r²SCAN gives monoclinic iridium monosilicide (P2_1/c) a mean atomic volume of 13.8 Å3/atom. Experiment gives IrSi (Pnma) a volume of 13.99 Å³/atom (diffraction).